Calculated properties

Task: estimate the MS1 result for N8 Pb3 Si3 (P-6) (biaxially strained by -0.8% in the (0001) plane).
Answer: atomic volume 14 Å^3/atom

Task: estimate the r2SCAN meta-GGA result for Cu3 Mo1 Ti4 (P4/mmm) (-1.6% axial strain in the [100] direction).
Answer: lattice constant c 12.14 Å, mass density 6.724 g/cm³, mean nearest-neighbour distance 2.670 Å, shortest center-to-vertex distance in the Cu coordination polyhedron 2.661 Å, longest Cu–neighbour distance in the first coordination sphere 3.152 Å and average transverse strain 0.610 %

In the lab, MnBr2 (P-3m1) shows a band gap of 4.4 eV (film, 1 layer, 1.7 K, scanning tunnelling spectroscopy).
Q: What does HSE06 hybrid DFT give for MnBr2 (P4/nbm)?
A: The theoretical bandgap energy is 3.5 eV.

Q: What does rVV10 give for C1 S2 (Cmce) (at 1 gigapascals) (remark: doubtful)?
A: The m_e* is 0.75 mₑ.